| formula | space group | case | experimental value | method | volume [A^3/atom] |
|---|---|---|---|---|---|
| BSe | Fmm2 | - | - | rev-vdW-DF2 | 16 |
| Ga2SiTe | I-42d | - | - | LDA | 25 |
| AlPdAu6 | I4/mmm | - | - | PBEsol | 16 |
| Fr2PBr5 | I4mm | - | - | PBE0 | 42 |
| LaCo2SiAs | I4mm | - | - | PET-OMat-S (machine-learned potential) | 17 |
| Cu2Ge | Fm-3m | - | - | HISS | 15 |
| MoB4 | P63/mmc | - | - | LDA | 8 |
| KInS2 | P3m1 | - | KInS2 (C2/c): volume = 27.91 Å³/atom (diffraction) | PET-OMat-S (machine-learned potential) | 27 |
| Ti3NbAl2N2 | P3m1 | - | - | r2SCAN | 13 |
| L10 CoPt | P4/mmm | +2.4% uniaxial strain along [110] | unstrained CoPt (P4/mmm): volume = 13.34 Å³/atom (diffraction) | PBEsol | 13 |
| Sr2Al2O5 | C2/m | - | - | rigid-ion Morse (force field) | 13 |
| CdAs2 (cadmium diarsenide) | Pna21 | - | - | PBEsol | 27 |
| ordered Si0.5Ge0.5 | R3 | - | - | BLYP | 22 |
| YZrIn | P63/mmc | - | - | PET-OMat-S (machine-learned potential) | 25 |
| YHfPt4Ge2 | P-6m2 | - | - | r2SCAN | 18 |
| ZnZr3 | P63/mmc | - | - | SG4 | 20 |